Simulation summary

Within PET-MAD-S 1.6 (machine-learned potential), Ga₅InSb₆ [P3m1] is found to have an incompressibility of 47 GPa.

Experimentally, WN (P-6m2) has a bulk modulus of 383 GPa. Within PET-OMAD-S (machine-learned potential), delta-tungsten mononitride is found to have an incompressibility of 361 GPa.

Within Stillinger-Weber (force field), Hg₆SSe₃Te₂ [P3m1] is found to have an incompressibility of 49 GPa.

NbIr3 [Pm-3m] was studied in r²SCAN, where its incompressibility equals 331 GPa.

Within r2SCAN+rVV10, SnSi₇ [I4̄2m] is found to have an incompressibility of 90 GPa.

In the lab, MgO (periclase, Fm-3m) shows a bulk modulus of 162 GPa (298 K). MgO (magnesium monoxide) [P4₂/mnm] was studied in PET-MAD-S 1.6 (machine-learned potential), where its incompressibility equals 114 GPa.

Within GGA-PBEsol, GaAlN₂ [P3m1] is found to have an incompressibility of 195 GPa.

Experiment gives GeO2 (amorphous) a bulk modulus of 23.9 GPa. α-cristobalite GeO2 [P41212] was studied in r²SCAN, where its incompressibility equals 21 GPa.

Within MACE-MPA-0 (machine-learned potential), Ga₂BP₃ [P3m1] is found to have an incompressibility of 90 GPa.

Within PET-MAD-S 1.6 (machine-learned potential), CuZn₂AlS₄ [I4̄2m] is found to have an incompressibility of 76 GPa.

Within BLYP, CsCl-type ZrIr (remark: doubtful: the cell is unstable against strain in DFT) is found to have an incompressibility of 179 GPa.

Within WC, B₂AsSb [P3m1] is found to have an incompressibility of 111 GPa.

Within PET-OMAD-S (machine-learned potential), Cd₄CCl₄ [I4/mmm] is found to have an incompressibility of 71 GPa.

CdZnS₂ [P3m1] was studied in GGA-PBEsol, where its incompressibility equals 68 GPa.

CuZn₅O₆ [P3m1] was studied in SevenNet-l3i5 (machine-learned potential), where its incompressibility equals 126 GPa.

VPtTe₄ [P3̄m1] was studied in PET-OMat-S (machine-learned potential), where its incompressibility equals 35 GPa.